DFT results

With rSCAN, we obtain for rhombohedral AsPSnZn (R3m) (remark: doubtful: the gap is so narrow that the bands may be inverted) a directionally averaged hole effective mass (harmonic mean) of 0.112 m_e.
Calculations on cubic Mg$_{2}$ScZn (F$\bar{4}$3m) with WC yield a DOS near E$_{F}$ (about ±0.2 eV) of 0.459 states/eV per atom and an average v$_{F}$ of 5.719 10⁵ m/s.
Calculations on cubic O$_{3}$RbTa (Pm$\bar{3}$m) with r2SCAN meta-GGA yield a lattice parameter a of 4.033 angstrom, a ρ$_{calc}$ of 7.961 g/cm^3 and a mean distance to the closest neighbouring atom of 2.183 angstrom. Experimentally, it has a = 4.041 Å (300 K, synchrotron powder XRD).
With DFT (PBEsol), we obtain for cubic AlPd$_{2}$Sn$_{3}$ (Pn$\bar{3}$m) a compression modulus of 98 GPa.
With PET-OMat-S (machine-learned potential), we obtain for orthorhombic Al$_{3}$AsP$_{2}$ (Imm2) (at a pressure of 2 GPa) a cell volume per atom of 21 A^3/atom.
With DFT (PBEsol), we obtain for orthorhombic MoSiTa (Fmmm) an isotropic aggregate V$_{P}$ of 5.912 km s⁻¹, a v$_{t}$ (polycrystal) of 3.195 km s⁻¹ and a Debye temperature Θ$_{D}$ from the average sound velocity of 430.3 K.
With HSE06 hybrid DFT, we obtain for rhombohedral Al$_{3}$As$_{5}$BGa (R3m) a lowest optical-branch frequency at the BZ center (negative for an imaginary mode) of 50.60 cm-1.
With BEEF-vdW, we obtain for cubic Al$_{4}$Pt$_{4}$Ta$_{3}$V (P$\bar{4}$3m) a compression modulus of 164 GPa.
Calculations on tetragonal Co$_{2}$Cu$_{2}$In$_{2}$TiZr (P$\bar{4}$m2) with r2SCAN+SOC yield a theoretical VBM–CBM gap of 0.0 eV.
Calculations on HfTiAl6 (P4/mmm) with DFT (PBEsol) yield a theoretical VBM–CBM gap of 0.0 eV.
Calculations on ScCo3B2 (P6/mmm) (+3% uniaxial strain along [11-20], other dimensions held) with r2SCAN meta-GGA (remark: without LO-TO splitting) yield an ω$_{max}$(Γ) of 643 cm-1.
With DFT-LDA, we obtain for tetragonal NaRbS (P4/nmm) (uniaxial [001] strain of -0.5%) an energy difference ΔE with respect to the unstrained lattice of 0.054 meV atom⁻¹ and a σ (uniaxial, tension positive) of -0.136 GPa.
With SCAN, we obtain for Pd2AsTe (P-6m2) a cell volume per atom of 19 A^3/atom.
Calculations on hexagonal Al$_{3}$Ga$_{2}$Mg$_{3}$Zn (P$\bar{6}$2m) with DFT (PBEsol) (remark: without LO-TO splitting) yield an ω$_{max}$(Γ) of 286 cm-1.
Calculations on tetragonal Ca$_{2}$NSnZn (P4/mmm) with HSE06 hybrid DFT yield a DOS near E$_{F}$ (about ±0.2 eV) of 0.225 states/eV per atom.
With r2SCAN meta-GGA, we obtain for LiYTe2 (I41/amd) a cell volume per atom of 29 A^3/atom.
With r2SCAN+D3(BJ), we obtain for triclinic As$_{3}$F$_{4}$O$_{4}$P (P1) a directionally averaged hole effective mass (harmonic mean) of 2.762 m_e, a Voigt–Reuss–Hill shear modulus of 6.73 GPa, a VRH-averaged elastic modulus E of 17.48 GPa, a highest Γ-point phonon frequency of the simulation cell of 884.0 cm-1, an E$_{mix}$ (ref. AsOF and POF, both Cc) of -2.355 meV atom⁻¹ and a ν$_{H}$ of 0.298.
Calculations on tetragonal CuOScTe (P4/nmm) with DFT-LDA yield a cell volume per atom of 16 A^3/atom.
With DFT (PBEsol), we obtain for delafossite AgGaO$_{2}$ (R$\bar{3}$m) (uniaxial [1$\bar{1}$00] strain of +1.5%) a cell length c of 18.52 angstrom, a ρ$_{calc}$ of 7.226 g/cm^3, a mean distance to the closest neighbouring atom of 2.017 angstrom, a min. Ga–1NN distance of 1.995 angstrom, a maximum first-shell Ga–neighbour separation r$_{max}$ of 2.017 angstrom and an average strain perpendicular to the loading direction of -0.330 %. Experiment gives unstrained AgGaO2 (3-layer polytype, R-3m) a = 2.989, c = 18.534 Å (powder).
With r2SCAN meta-GGA, we obtain for tetragonal CrCuGa$_{2}$Rh$_{4}$ (P4/mmm) (at a pressure of 2.5 GPa) a lattice parameter a of 4.188 angstrom, a cell length c of 5.984 angstrom, a ρ$_{calc}$ of 10.54 g/cm^3, a mean distance to the closest neighbouring atom of 2.573 angstrom, a min. Cu–1NN distance of 2.575 angstrom and a maximum first-shell Cu–neighbour separation r$_{max}$ of 2.575 angstrom.
With r2SCAN meta-GGA, we obtain for trigonal F$_{6}$GeInNa (P312) a cell volume per atom of 17 A^3/atom.
Calculations on rhombohedral NiO$_{3}$Sn (R$\bar{3}$) (uniaxial [11$\bar{2}$0] strain of -2.25%) with vdW-DF2 yield a magnetic moment per atom of 0.4 μB/atom.
With MACE-MPA-0 (machine-learned potential), we obtain for monoclinic CdHg$_{5}$Se$_{2}$Te$_{4}$ (Cm) a Voigt–Reuss–Hill shear modulus of 13.77 GPa, a VRH-averaged elastic modulus E of 36.69 GPa, a ν$_{H}$ of 0.333, an isotropic aggregate V$_{P}$ of 2.787 km s⁻¹, a v$_{t}$ (polycrystal) of 1.396 km s⁻¹ and a Debye temperature Θ$_{D}$ from the average sound velocity of 142.6 K.
Calculations on trigonal Al$_{3}$As$_{6}$GaIn$_{2}$ (P31m) with r2SCAN meta-GGA (remark: doubtful) yield a mean clamped-ion dielectric constant of 9.636 and an isotropically averaged refractive index n(λ → ∞) of 3.104.